Computed values

Q: What does DD-RSH-CAM, as a correction to r²SCAN+rVV10 give for the (0001) facet of CsK2Ho(PO4)2 [P-3m1] (remark: 4f levels left out)?
A: The DD-RSH-CAM ionization potential is 8.17 eV and the EA (DD-RSH-CAM) is -1.21 eV.

Q: What does DD-RSH-CAM, as a correction to r²SCAN+rVV10 give for the (10-12) surface of Mg2ZnO3 [P-3m1]?
A: The DD-RSH-CAM ionization potential is 7.07 eV and the EA (DD-RSH-CAM) is 0.29 eV.

Task: estimate the DD-RSH-CAM, as a correction to r²SCAN result for the (112) facet of scheelite YLF (remark: about 0.5 eV more on a face of like energy).
Answer: DD-RSH-CAM ionization potential 13.42 eV and EA (DD-RSH-CAM) -0.78 eV

Task: estimate the DD-RSH-CAM, as a correction to r²SCAN+rVV10 result for the (110) facet of KAlTe2 [I4/mcm] (remark: about 2.2 eV more on a face of like energy).
Answer: DD-RSH-CAM ionization potential 3.90 eV and EA (DD-RSH-CAM) 1.05 eV

Task: estimate the DD-RSH-CAM, as a correction to r²SCAN result for the (10-11) facet of K4Hf5O12 [P-3m1] (remark: about 0.7 eV more on a face of like energy).
Answer: DD-RSH-CAM ionization potential 6.73 eV and EA (DD-RSH-CAM) 0.66 eV

Q: What does DD-RSH-CAM, as a correction to r²SCAN+rVV10 give for the (110) facet of tetracalcium trialuminate [I-43m] (remark: a learned potential puts a cut that couldn't be used 1.15 J/m² lower)?
A: The DD-RSH-CAM ionization potential is 9.23 eV and the EA (DD-RSH-CAM) is 1.22 eV.

Task: estimate the DD-RSH-CAM, as a correction to r²SCAN+rVV10 result for the (010) facet of KBiO2 [C2/c].
Answer: DD-RSH-CAM ionization potential 4.85 eV and EA (DD-RSH-CAM) 1.31 eV

Q: What does DD-RSH-CAM, as a correction to r²SCAN+rVV10 give for the (001) facet of Ag2CdSiSe3S [Cm]?
A: The DD-RSH-CAM ionization potential is 5.60 eV and the EA (DD-RSH-CAM) is 3.60 eV.

Q: What does DD-RSH-CAM, as a correction to r²SCAN+rVV10 give for the (110) surface of stannite CuZn2InS4 [I-42m]?
A: The DD-RSH-CAM ionization potential is 6.60 eV and the EA (DD-RSH-CAM) is 3.86 eV.

Q: What does DD-RSH-CAM, as a correction to r²SCAN give for the (101) facet of Ba3In2O6 [I4/mmm]?
A: The DD-RSH-CAM ionization potential is 5.43 eV and the EA (DD-RSH-CAM) is 2.28 eV.

Task: estimate the DD-RSH-CAM, as a correction to r²SCAN+rVV10 result for the (001) surface of TlNdTe4 [P4/nbm] (remark: 4f levels left out).
Answer: DD-RSH-CAM ionization potential 3.80 eV and EA (DD-RSH-CAM) 3.29 eV

Task: estimate the DD-RSH-CAM, as a correction to r²SCAN+rVV10 result for the (110) facet of chalcopyrite copper indium diselenide [I-42d].
Answer: DD-RSH-CAM ionization potential 5.88 eV and EA (DD-RSH-CAM) 4.54 eV
Measurements on CuInSe2 (I-42d) find an electron affinity of 4.58 eV. Measurements on CuInSe2 (I-42d) find an ionisation energy of 5.65 eV (single crystal, (011) face, photoelectron spectroscopy).

Task: estimate the DD-RSH-CAM, as a correction to r²SCAN+rVV10 result for the (010) facet of Li2ZnSnS4 [Pc].
Answer: DD-RSH-CAM ionization potential 7.44 eV and EA (DD-RSH-CAM) 3.21 eV

Q: What does DD-RSH-CAM, as a correction to r²SCAN+rVV10 give for the (111) facet of double perovskite NaBa2IO6?
A: The DD-RSH-CAM ionization potential is 6.08 eV and the EA (DD-RSH-CAM) is -0.42 eV.

Task: estimate the DD-RSH-CAM, as a correction to r²SCAN+rVV10 result for the (100) facet of silver hexafluoroarsenate [Fm-3m] (remark: the crystal distorts in a learned potential).
Answer: DD-RSH-CAM ionization potential 11.41 eV and EA (DD-RSH-CAM) 3.01 eV

Task: estimate the DD-RSH-CAM, as a correction to r²SCAN result for the (100) facet of LaSi3N5 [P2_12_12_1] (remark: about 0.6 eV more on a face of like energy).
Answer: DD-RSH-CAM ionization potential 5.29 eV and EA (DD-RSH-CAM) -0.11 eV